Simulation summary

* tetragonal MgLaScO4 (I4mm): mBJ (remark: doubtful) harmonic mean of the directional hole effective masses 2.622 mₑ
* h-boron nitride (P63/mmc), biaxially strained by -1% in the (0001) plane: LDA calculated smallest valence-to-conduction band gap at the same k-point 3.449 eV [measured: BN (hexagonal (h-BN), P63/mmc): smallest direct gap 6.4 eV (film, 300 K, photocurrent spectroscopy)]
* orthorhombic Ga2SiO5 (Pnma), biaxially strained by -1% in the (010) plane: PBE calculated bandgap 3.27 eV
* orthorhombic ordered In0.5Ga0.5P0.75As0.25 (Pmm2), +1% uniaxial strain parallel to [100]: HSE06@PBE calculated bandgap 1.35 eV
* hexagonal V3Pb (P63/mmc), using the V3Sn cell parameters: rSCAN N(E) within ~0.2 eV of E_F 1.172 states/eV per atom
* In (I4/mmm), +3.6% biaxial strain in the (001) plane, other dimensions held: PBE N(E) within ~0.2 eV of E_F 0.503 states/eV per atom, Fermi-surface average of v_F 13.26 10⁵ m/s, average in-plane stress (tensile positive) 2.268 GPa
* PtAg (Pm-3m): EAM (force field) average volume per atom 16.0 Å³ per atom
* orthorhombic ordered Zr0.75Ti0.25Se2 (Amm2): SevenNet-0 (machine-learned potential) softest optical mode frequency at q = 0 (negative if unstable) 28.90 cm-1
* monoclinic KNiGeO4 (Cc): PBE+U maximum local spin moment 2.120 μB
* rhombohedral Ni6Al7In2 (R3), +1.2% uniaxial strain parallel to [1-100]: PBE N(E) within ~0.4 eV of E_F 0.303 states/eV per atom, strain energy E_s 1.185 meV atom⁻¹, uniaxial tensile stress (negative in compression) 2.117 GPa
* tetragonal BiSi2TaO8 (I-4m2): PBE calculated bandgap 1.73 eV
* Ir3CoO6 (Cmmm): PBE+U heat of formation -1.08 eV atom⁻¹
* Se (P3121), +2% biaxial strain in the (0001) plane: PBE+D3(BJ) (remark: doubtful) ε(0) 21.4 [measured: unstrained Se (hexagonal (grey, metallic), P3121): static permittivity 8.5 (at 3.3 cm wavelength)]
* orthorhombic Ti3WGe8 (Amm2): PBEsol calculated bandgap 0.00 eV
* tetragonal hafnium diselenide (P42/nmc): PBE softest optical mode frequency at q = 0 (negative if unstable) -54.11 cm-1
* AgMnSi (F-43m): PBE maximum local spin moment 3.904 μB
* tetragonal ZrNbCN (P4/mmm): r²SCAN N(E) within ~0.2 eV of E_F 0.357 states/eV per atom, Fermi-surface average of v_F 8.158 10⁵ m/s
* AuGaS2 (P3m1): SevenNet-0 (machine-learned potential) (remark: doubtful: it includes the strain energy of another functional's geometry) heat of formation -0.22 eV atom⁻¹
* TiOsAs (P31m), on the lattice of TiOsP: LDA N(E) within ~0.2 eV of E_F 0.690 states/eV per atom
* tetragonal PtFe4 (I4/mmm): r²SCAN magnetic moment 2.36 μB/atom
* trigonal ordered Sc0.5In0.5N (P3m1): PBEsol calculated bandgap 1.45 eV
* germanium selenide, nanosheet, under an in-plane biaxial strain of -1%: r²SCAN (remark: doubtful) conduction band minimum below the vacuum level 3.35 eV
* orthorhombic ordered Sc0.75Al0.25N (Cmmm): r2SCANh calculated smallest valence-to-conduction band gap at the same k-point 1.339 eV
* rhombohedral ordered ScGa0.5Al0.5O3 (R3): r²SCAN average volume per atom 10.4 Å³ per atom
* tetragonal NaLaZr2O6 (P4/mmm), external pressure of 12 GPa: PBE average volume per atom 13.2 Å³ per atom
* VC (P63/mmc): PET-OMAD-S (machine-learned potential) softest optical mode frequency at q = 0 (negative if unstable) 284.9 cm-1
* tetragonal Ba2Ti2Fe2As4O (I4/mmm), +3.6% biaxial strain in (001), no Poisson relaxation: PBE (remark: doubtful) N(E) within ~0.4 eV of E_F 0.764 states/eV per atom, strain energy E_s 34.53 meV atom⁻¹, average in-plane stress (tensile positive) 7.173 GPa
* FeNi3B3 (Cc): SevenNet-l3i5 (machine-learned potential) average volume per atom 8.6 Å³ per atom
* cubic diamond (carbon): HSE06 calculated bandgap 5.28 eV [measured: band gap 5.33 eV (diamond, indirect)]
* hexagonal Mn3IrAl3Sn (P-6m2), biaxially strained by -2.4% in the (0001) plane: PBE length of lattice vector a 5.256 angstrom, unit-cell edge length c 4.627 angstrom, density ρ 8.353 g/cc, mean nearest-neighbour distance 2.600 angstrom, shortest bond length from Ir to its first coordination sphere 2.628 angstrom, longest Ir bond length in the first coordination shell 2.763 angstrom
* B1 zinc oxide: rev-vdW-DF2 speed of sound (shear waves, polycrystal) 3.139 km/s, Debye temperature Θ_D from the average sound velocity 486.6 K [measured: ZnO (P63mc): Debye temperature 416 K; ZnO (zincite, P63mc): transverse speed of sound 2.95 km/s]
* PbTiO3 (Pm-3m), on the lattice of PbCrO3: HSE06 calculated bandgap 2.64 eV